{"compound": "monoclinic Cu2GeS3", "system": "-1% biaxial strain in the (100) plane", "method": "DFT-PBEsol", "volume [Å³/atom]": 17.7}
{"compound": "TaRh2Al5", "space_group": "I4/mmm", "system": "at 6 GPa", "method": "DFT-HSE06", "volume [Å³/atom]": 14.1}
{"compound": "V3Cr3Ge2", "space_group": "R32", "system": "-0.8% biaxial strain in the (0001) plane", "method": "DFT-PBEsol", "volume [Å³/atom]": 12.1}
{"compound": "MgZn2O3", "space_group": "I-4m2", "system": "+2% biaxial strain in the (110) plane", "method": "rigid-ion Morse (force field)", "volume [Å³/atom]": 11.9}
{"compound": "Pb3Hg3S4Te2", "space_group": "P3m1", "method": "SOGGA", "volume [Å³/atom]": 32.8}
{"compound": "MnGe", "space_group": "P6/mmm", "method": "PET-OMat-S (machine-learned potential)", "volume [Å³/atom]": 15.0}
{"compound": "NaCNS", "space_group": "Pbcm", "expt.": "NaCNS (Pnma): volume = 19.36 Å³/atom (diffraction)", "method": "DFT (LDA)", "volume [Å³/atom]": 16.0}
{"compound": "ScHfCoNi", "space_group": "F-43m", "method": "DFT-HSE06", "volume [Å³/atom]": 15.4}
{"compound": "ordered Sc0.25Ga0.25Al0.5N", "space_group": "C2/m", "method": "DFT-PBEsol", "volume [Å³/atom]": 9.3}
{"compound": "FePdS2", "space_group": "P-6m2", "system": "at 4 GPa", "method": "HISS", "remark": "doubtful", "volume [Å³/atom]": 16.6}
{"compound": "In3B2As5", "space_group": "Imm2", "method": "PET-OMAD-S (machine-learned potential)", "volume [Å³/atom]": 21.4}
{"compound": "HfZrTiNi4As3P", "space_group": "Pm", "system": "+2% biaxial strain in the (001) plane", "method": "DFT-r2SCAN", "volume [Å³/atom]": 15.4}
{"compound": "M'-LuTaO4", "system": "-2% biaxial strain in the (100) plane", "expt.": "unstrained LuTaO4 (P2/c): volume = 11.92 Å³/atom (diffraction)", "method": "DFT-PBEsol", "volume [Å³/atom]": 11.5}
{"compound": "Cs3RhF6", "space_group": "C2/m", "system": "+1% uniaxial strain along [010]", "method": "SevenNet-0 (machine-learned potential)", "volume [Å³/atom]": 22.3}
{"compound": "Mg2GeSiP4", "space_group": "I-4", "method": "DFT-r2SCAN", "volume [Å³/atom]": 21.4}
{"compound": "Ir2ZnAl", "space_group": "Pm-3m", "method": "DFT-r2SCAN", "volume [Å³/atom]": 13.5}